Calculated properties

Formula; Space group; Case; Method; Remark; Formation energy per atom [eV/atom]; experiment
KTiZr2O6; Amm2; -; PBEsol; doubtful; -2.89; -
tetragonal Ge3HfNb2O9; No. 99; -; rVV10; -; -2.17; -
monoclinic ordered Y3Sc0.5Ga0.5N4; No. 12; -; LDA; -; -1.84; -
AlSb; Cm; started as Cm; PET-MAD-S 1.6 (machine-learned potential); -; 0.12; AlSb (F-43m): formation enthalpy = -50.4 kJ/mol (298 K, tabulated standard enthalpy)
rhombohedral Ga3SbTe6; No. 160; -; LDA; -; -0.16; -
tetragonal GaN4Sc2Y; No. 139; -; PBEsol; -; -1.42; -
3C-carborundum; -; -; PET-OMAD-S (machine-learned potential); doubtful: it includes the strain energy of another functional's geometry; -0.27; formation enthalpy = -73.1 kJ/mol (give or take 0.033, at 298 K)
SnGeO2; P4mm; -; r²SCAN+rVV10; -; -1.26; -
rhombohedral C3Hf2Pb3Sn2; No. 160; -; LDA; -; 0.97; -
monoclinic Au2Ni5; No. 12; -; MACE-MPA-0 (machine-learned potential); -; 0.11; -
cubic AlLi3SrTe4; No. 215; -; PBE; -; -0.80; -
orthorhombic MoO4Sn; No. 65; -; PBEsol; doubtful: it includes the strain energy of another functional's geometry; -1.72; -
cubic ordered KTa0.5Nb0.5O3; No. 225; -; vdW-DF-cx; doubtful: it includes the strain energy of another functional's geometry; -2.72; -
tetragonal Co2MoSi2V; No. 115; -; PBE; -; -0.37; -
monoclinic Al2As3Ga; No. 9; -; PBE; doubtful: it includes the strain energy of another functional's geometry; -0.43; -
C14 Fe2Sc; -; in the ferromagnetic phase; PBEsol; -; -0.28; -
tetragonal FeNi3Pd3Pt; No. 115; -; SevenNet-0 (machine-learned potential); -; -0.03; -
Rb2Zn3GeAs4; C222; -; PBE; -; -0.33; -
Lu3ZrP4; Pm-3m; -; PET-OMAD-S (machine-learned potential); -; -1.40; -
orthorhombic AlBGaSb3; No. 20; -; r2SCAN; doubtful: it includes the strain energy of another functional's geometry; 0.02; -
K5PH2; P4/mmm; -; PET-OMat-S+D3(BJ) (machine-learned potential); -; -0.18; -
orthorhombic BiCu6In; No. 25; -; PBE; -; 0.09; -
tetragonal Co2FeMnNi4; No. 115; -; r2SCAN; doubtful: it includes the strain energy of another functional's geometry; -0.11; -
hexagonal MoTaTe4; No. 187; -; r²SCAN+rVV10; doubtful: it includes the strain energy of another functional's geometry; -0.33; -